DFT results

lithium metaborate dihydrate (space group I-4, #82) by r2SCAN+rVV10 -> V/N 8 Å^3/atom [experimental value: LiH4BO4 (Pbca): volume = 7.80 Å³/atom (diffraction)]
CoBeB (space group Pna21) by r²SCAN -> mass density 5.67 g/cm^3, crystal binding energy relative to isolated atoms 5.02 eV/atom, total DOS at the Fermi energy 0.103 per eV per atom
MnV2O7 (space group R-3) by r²SCAN -> V/N 15 Å^3/atom
silver niobate (space group R-3, #148) by r²SCAN -> mass density 6.12 g/cm^3, E_compound − E_competing phases 11 meV/atom, crystal binding energy relative to isolated atoms 5.65 eV/atom [experimental value: AgNbO3 (phase not stated): density = 6.8 g/cm³ (theoretical (X-ray) density)]
Co2Ni2PdZn5 (space group P4/mmm) by r²SCAN -> mass density 9.02 g/cm^3, E_compound − E_competing phases 54 meV/atom, crystal binding energy relative to isolated atoms 3.22 eV/atom, total DOS at the Fermi energy 0.33 per eV per atom
Sr3Mn2O5(OH)2 (space group C2, #5) by r2SCAN+rVV10 -> mass density 4.96 g/cm^3, E_compound − E_competing phases 28 meV/atom, crystal binding energy relative to isolated atoms 5.09 eV/atom
La2ZrS5 (space group Pmc2_1, #26) by r²SCAN -> magnetization M 0.0 Bohr magnetons per atom
MgZr2N2Se2 (space group R-3m, #166) by r²SCAN -> mass density 5.61 g/cm^3, E_compound − E_competing phases 22 meV/atom, crystal binding energy relative to isolated atoms 5.71 eV/atom
monoclinic ruthenium tetraphosphide by GGA-PBE -> formation energy -0.5 eV/atom
NbVO4 (space group I4_1md, #109) by HSE06+D3 -> magnetization M 0.3 Bohr magnetons per atom
Ca2MnSbO6 (space group P2_1/m, #11) by PBEsol+DMFT at 600 K, paramagnetic -> largest unscreened (instantaneous) local moment along one axis within DMFT 3.99 Bohr magnetons, largest long-time local moment (z component, paramagnetic DMFT) 3.9 Bohr magnetons, DMFT band gap in the paramagnetic phase 1.5 eV
Ba3GaSnH5 (space group R3m, #160) by r²SCAN -> magnetization M 0.0 Bohr magnetons per atom
TiNb2Br6 (space group P-1) by r2SCAN+D4 -> magnetization M 0.0 Bohr magnetons per atom
monoclinic hafnia by GGA-PBEsol -> magnetization M 0.0 Bohr magnetons per atom
lanthanum ditelluride (space group Pma2, #28) by r2SCAN+rVV10 -> formation energy -1.6 eV/atom
vanadium ditelluride (space group C2/m, #12) by r²SCAN -> formation energy -0.4 eV/atom